Computed values

ordered YSi0.25Ge0.75 (Cm, monoclinic) by GAM -> mean atomic volume 22.2 Å³ per atom
tetragonal scheelite BVO (I4_1/a, tetragonal) by AM05 -> mean atomic volume 12.7 Å³ per atom; vs expt.: BiVO4 (Pbcn): volume 13.51 Å³/atom (diffraction)